Computed values

Ge2 Ni1 Pt1 [Pmn2$_1$], (100) facet, 5.5 Å slab by GGA-PBE → near-Fermi-level density of states (DOS, window half-width ≈ 0.2 eV) 0.591 states/eV per atom
ordered W$_{0.5}$Mo$_{0.5}$ [Cmmm], (010) facet, 6.7 Å slab by r²SCAN → specific surface energy 3.40 J/m^2
CdCl2-type CdBr$_2$, 2D slab, 3-layer slab by PBE+D3(BJ) → E$_{vac}$ − E$_{VBM}$ 7.18 eV
alpha-Hf by r²SCAN → near-Fermi-level density of states (DOS, window half-width ≈ 0.4 eV) 0.754 states/eV per atom
AgCuAl [Imm2], (010) surface, 6.3 Å film by GGA-PBEsol → near-Fermi-level density of states (DOS, window half-width ≈ 0.2 eV) 0.296 states/eV per atom
GaAlN2 [R3m], (11-20) surface, 7.8 Å film by PBE+D4 → CBM depth below vacuum 3.65 eV
Mo1 Si8 Ta2 W1 [Cmm2], (010) facet, 12.0 Å slab by GGA-PBE → average distance from each atom to its closest neighbor 2.563 Å, slab thickness d between the centres of the outermost atoms 10.46 Å, shortest nearest-neighbor distance 2.512 Å
cubic K$_3$Bi by r²SCAN → volume per atom 39.9 A^3/atom [observed: K3Bi (P63/mmc): volume 45.17 Å³/atom (diffraction)]
scheelite-type NaO4I [I41/a], (001) surface, 5.7 Å film by HSEsol → CBM depth below vacuum 5.20 eV
ordered In$_{0.8}$Ga$_{0.2}$As [Cm], neutral vacancy on the arsenic sublattice (site 4 of 5), relative to the pure elements, supercell of 30 atoms by GGA-PBEsol → defect formation enthalpy ΔH$_f$ 2.27 eV
I8 Pb3 Sn1, 2D slab by HSE → E$_{vac}$ − E$_{VBM}$ 6.41 eV
ordered W$_{0.25}$Mo$_{0.75}$Te$_2$ [Pmm2], neutral vacancy on the molybdenum sublattice (site 2 of 3), supercell of 24 atoms by rev-vdW-DF2 → average outward displacement of the defect's nearest neighbors -0.074 Å, greatest distance moved by any host atom 0.124 Å
zincblende FeN [F$\bar{4}$3m], (110) facet, 7.5 Å slab by r²SCAN (remark: doubtful) → vacuum work function 5.15 eV
Ba1 O6 Pb2 Sr1 [Imm2] by AM05 (remark: doubtful: the cell and its end members may not have kept one structure) → alloy formation enthalpy from the Imma parent compounds BaPbO$_3$ and SrPbO$_3$ 4.594 meV atom⁻¹
In1 Sb1, neutral lithium interstitial, supercell of 32 atoms by r²SCAN → greatest distance moved by any host atom 0.057 Å
Hg1 S1 Se1 Zn1 [P3m1] by GGA-PBE → lattice parameter a 4.115 Å, unit-cell edge length c 27.41 Å